Simulation summary

Compound; Symmetry; System; Method; Remark; Result; experiment
NiHfGe2(1 0 0) surface; #129; 3.8 Å thick; GGA-PBEsol; -; "mean distance to the nearest neighbour 2.422 Å; distance between the film's outermost nuclei 2.945 Å; shortest distance between two atoms 2.287 Å"; -
Al2Cr3WC2(11-20) surface; #156; 4.3 Å thick; PET-OMat-S (machine-learned potential); -; surface energy 2.6 J/m2; -
AgCuAu2Sn2; Cmme; (010) surface, 19.9 Å film; PET-OMAD-S (machine-learned potential); -; surface energy 0.7 J/m2; -
16H polytype of CdI2; #186; nanosheet, 2 layers thick; r2SCAN+D3(BJ); -; calculated smallest direct gap 3.030 eV; CdI2 (4-layer polytype, P-3m1): smallest direct gap 3.6 eV (film, 150 nm, 295 K, optical absorption)
Al5CoTaTi3; #99; neutral aluminum monovacancy (V_Al) (site 5 of 5), periodic cell with 40 atoms; GGA-PBEsol; -; density of states within about 0.4 eV of the Fermi level 0.774 states/eV per atom; -
Mg3Y3Ag2Zn; P31m; neutral Zn-on-Ag antisite, 27-atom cell, from the pure elements; HSE; doubtful: it includes the strain energy of another functional's geometry; formation energy -0.1 eV; -
Al2Cu4Ti3(11-20) surface; #164; 4.2 Å thick; r²SCAN; -; magnetic moment 0.4 μB/atom; -
MnNbTaB4; #44; -; HSE; doubtful: it includes the strain energy of another functional's geometry; formation energy -0.7 eV/atom; -
Cu2HfSe2Te; C2/m; (110) surface, 3.8 Å film; optB88-vdW; -; electron affinity 4.5 eV; -
Sc4GeN3; #194; substitutional lead impurity at the germanium site (Pb_Ge), 1 of 6 replaced; HSE; -; density of states within about 0.4 eV of the Fermi level 0.162 states/eV per atom; -
TiHf2S2Se4; -; substitutional bismuth impurity at the sulfur site (Bi_S) in a sheet, 1 of 6 replaced; GGA-PBEsol; doubtful; work function 5.3 eV; -
Al3InAs2Sb2(11-20) surface; #160; 8.5 Å thick; r²SCAN; -; electron affinity 4.0 eV; -
WNb5CN5; #8; neutral niobium monovacancy (V_Nb) (site 1 of 5), periodic cell with 36 atoms; r²SCAN; -; density of states within about 0.4 eV of the Fermi level 0.233 states/eV per atom; -
CoV3; #223; substitutional copper impurity at the cobalt site (Cu_Co), 1 of 8 replaced; r²SCAN; -; substitution energy 0.9 eV; -
scheelite VScO4(0 0 1) surface; -; 10.5 Å thick; HSE; -; "mean distance to the nearest neighbour 1.773 Å; distance between the film's outermost nuclei 9.786 Å; shortest distance between two atoms 1.675 Å"; -
SrSn2O3; Cmcm; -; HSE; -; calculated band gap 1.0 eV; -